{"formula": "NiCu", "sg": "Pm-3m", "xc": "DFT-PBEsol", "volume per atom [A^3/atom]": 10.8}
{"formula": "2H-AlN", "case": "-1% uniaxial strain along [11-20]", "xc": "HSE06@PBE", "calculated lowest direct bandgap [eV]": 5.467, "measured": "unstrained AlN (P63mc): band gap 6.02 eV"}
{"formula": "PbRuO3", "sg": "Pm-3m", "case": "at 10 GPa", "xc": "DFT-PBE", "electronic density of states at the Fermi level N(E_F) [states/eV per atom]": 0.564, "spin polarization near the Fermi level [%]": -7.12, "largest local magnetic moment (spin contribution) [μ_B]": 0.928}
{"formula": "SnGeSi2O8", "sg": "P2/m", "case": "+3% uniaxial strain along [010], other dimensions held", "xc": "DFT-PBE", "softest optical mode frequency at q = 0 (negative if unstable) [cm⁻¹]": 141.2, "direction-averaged optical dielectric constant": 4.254, "long-wavelength index of refraction (isotropic average)": 2.062}
{"formula": "Ni", "sg": "P63/mmc", "case": "started as P63/mmc", "xc": "EAM (force field)", "volume per atom [A^3/atom]": 10.8, "measured": "Ni (Fm-3m): volume 10.94 Å³/atom (293 K, diffraction)"}
{"formula": "Hg2AsI", "sg": "R3m", "xc": "DFT-PBEsol", "electronic density of states near the Fermi level (within about 0.2 eV) [states/eV per atom]": 0.093}
{"formula": "orthorhombic perovskite MgGeO3", "xc": "DFT-PBE", "calculated bandgap energy [eV]": 3.16, "measured": "MgGeO3 (Pbca): optical gap 5.68 eV (polycrystal, 295 K, diffuse reflectance)"}
{"formula": "TaSiC2", "sg": "P3m1", "case": "P3m1 order with 25% unlike pairs", "xc": "SevenNet-0 (machine-learned potential)", "total energy with respect to the P63mc-ordered phase [meV per atom]": -39.83}
{"formula": "orthorhombic SiS2", "case": "at 8 GPa", "xc": "PBE+D3(BJ)", "static dielectric constant": 7.8}
{"formula": "Li2SrMgAsPO8", "sg": "P3", "xc": "MACE-MPA-0 (machine-learned potential)", "formation enthalpy [eV per atom]": -2.49}
{"formula": "W4SSe7", "sg": "Pm", "xc": "DFT-PBE", "calculated lowest direct bandgap [eV]": 1.080}
{"formula": "Ni2AgIn", "sg": "P-6m2", "xc": "DFT-PBEsol", "formation enthalpy [eV per atom]": 0.08}
{"formula": "InGaAl2O6", "sg": "R3", "case": "-2% uniaxial strain along [0001]", "xc": "PET-OMAD-S (machine-learned potential)", "volume per atom [A^3/atom]": 9.7}
{"formula": "Ge2SSe3", "case": "two-dimensional structure, on the lattice of Sn2SSe3", "xc": "HSEsol", "calculated bandgap energy [eV]": 0.80}
{"formula": "WMo3Te8", "sg": "P-6m2", "xc": "rev-vdW-DF2", "cell length a [Å]": 3.535, "lattice constant c [Å]": 28.15, "theoretical density [g/cc]": 8.137, "avg. NN distance r_NN [Å]": 2.733}
{"formula": "SnSiGe2", "sg": "R3m", "xc": "PET-OMAD-S (machine-learned potential)", "formation enthalpy [eV per atom]": 0.07}
{"formula": "MgIn2S4", "sg": "Fd-3m", "xc": "DFT-PBE", "calculated bandgap energy [eV]": 1.86}
{"formula": "CdAg", "sg": "Pm-3m", "xc": "DFT-r2SCAN", "volume per atom [A^3/atom]": 18.7, "measured": "volume 18.46 Å³/atom (diffraction)"}
{"formula": "Hf2TiVN4", "sg": "P2/m", "xc": "HSEsol", "calculated bandgap energy [eV]": 0.00}
{"formula": "PdO", "sg": "P42/mmc", "case": "on the lattice of NiO", "xc": "DFT-PBE", "electronic density of states near the Fermi level (within about 0.2 eV) [states/eV per atom]": 0.090}
{"formula": "tetragonal SnO", "xc": "SevenNet-0 (machine-learned potential)", "remark": "doubtful: it includes the strain energy of another functional's geometry", "formation enthalpy [eV per atom]": -1.32, "measured": "formation enthalpy -69.1 kcal/mol (298 K)"}
{"formula": "Ta6CN2", "sg": "C2/m", "case": "-1.2% biaxial strain in the (001) plane", "xc": "DFT-PBEsol", "electronic density of states near the Fermi level (within about 0.2 eV) [states/eV per atom]": 0.375, "elastic strain energy [meV per atom]": 5.134, "mean in-plane stress (negative in compression) [GPa]": -5.059}
{"formula": "LiPtInGa", "sg": "F-43m", "xc": "DFT-PBEsol", "c44 [GPa]": 45.98, "Poisson's ratio ν_H in the Hill approximation": 0.381, "isotropic aggregate V_P [km s⁻¹]": 3.759, "polycrystalline transverse sound velocity [km s⁻¹]": 1.646, "θ_D from the mean sound velocity [K]": 220.3}
{"formula": "ZnSnO2", "sg": "P4mm", "xc": "rev-vdW-DF2", "volume per atom [A^3/atom]": 16.2}
{"formula": "Ca3ZrSn2O9", "sg": "Cmmm", "case": "on the lattice of Pb3ZrSn2O9", "xc": "DFT-PBEsol", "remark": "doubtful", "harmonic average of the effective mass of holes over crystal directions [m_e]": 1.202}
{"formula": "PbFCl", "sg": "P63/mmc", "case": "+0.5% uniaxial strain along [0001]", "xc": "DFT-PBE", "cell length a [Å]": 4.254, "lattice constant c [Å]": 8.430, "theoretical density [g/cc]": 6.579, "avg. NN distance r_NN [Å]": 2.716, "shortest Pb nearest-neighbour distance [Å]": 2.456, "maximum first-shell bond length around lead [Å]": 2.456, "measured": "unstrained PbFCl (matlockite, P4/nmm): density 7.12 g/cm³ (microbalance)"}
{"formula": "BaSeS", "sg": "Cc", "xc": "DFT (LDA)", "remark": "doubtful", "harmonic average of the effective mass of holes over crystal directions [m_e]": 1.298}
{"formula": "Ge2BiGaTe5", "sg": "P3m1", "xc": "rVV10", "volume per atom [A^3/atom]": 30.5}
{"formula": "WSSe", "sg": "P-6m2", "xc": "r²SCAN+rVV10+SOC", "volume per atom [A^3/atom]": 19.3}
{"formula": "ilmenite-type ZnSnO3", "sg": "R-3", "xc": "DFT-r2SCAN", "remark": "doubtful: it includes the strain energy of another functional's geometry", "ΔE (vs. Cm phase) [meV per atom]": -177.5}
{"formula": "CaCdBr4", "sg": "P2/m", "case": "+3% uniaxial strain along [001]", "xc": "PBE+D3(BJ)", "softest optical mode frequency at q = 0 (negative if unstable) [cm⁻¹]": 47.20, "direction-averaged optical dielectric constant": 3.672}
{"formula": "YPbPSe", "sg": "P4/mmm", "xc": "DFT-PBE", "incompressibility [GPa]": 66}